Simulation summary

double perovskite Bi2MnNiO6 (P2_1/c, No. 14) / r²SCAN+U / density 8.99 g/cm³ / energy above competing phases 19 meV/atom
Cr5Cu2Se8 (R-3m, No. 166) / r²SCAN+rVV10 / largest atomic moment 3.41 μB / magnetisation 0.65 T / size of the spin polarisation at Fermi level 99 % / lead of parallel spins over the best other order 25.2 meV per magnetic atom
SbU2 (Pnma, No. 62) / r2SCAN / energy of formation -0.36 eV per atom
Cs4NiO5 (P-1, No. 2) / r²SCAN+U / energy of formation -1.18 eV per atom
orthorhombic GeS (Pnma) / HSE06 / calculated least direct gap 1.71 eV [expt.: smallest direct gap = 1.7 eV (single crystal, 20 K, photoreflectance)]
bismuthinite (Bi2S3) (Pnma, No. 62) / PBEsol / net moment 0.00 μB per atom
Br4CoCs2 (Pnma, No. 62) / r2SCAN / net moment 0.00 μB per atom
Co2H9Y2 (C2/m, No. 12) / r2SCAN / net moment 0.00 μB per atom
Co4Y3 (Amm2, No. 38) / PBE / density 6.43 g/cm³ / energy above competing phases 20 meV/atom / cohesive energy 4.84 eV/atom / states at Fermi level 0.88 per eV per atom
Cl6CsKPb (F-43m, No. 216) / HSEsol / net moment 0.00 μB per atom
TiFe2Ir (F-43m) / r2SCAN / lead of parallel spins with both orders on one structure 138.4 meV per magnetic atom / change of the lead of parallel spins for each 1% more volume -0.08 meV per magnetic atom / excess volume of parallel spins over the opposed order -0.04 % / size of the moments with parallel spins over that in the opposed order 1.16
A-type Eu2O3 (P-3m1) / r2SCAN / energy of formation -3.11 eV per atom [expt.: Eu2O3 (Ia-3): formation enthalpy = -1651.4 kJ/mol (298 K)]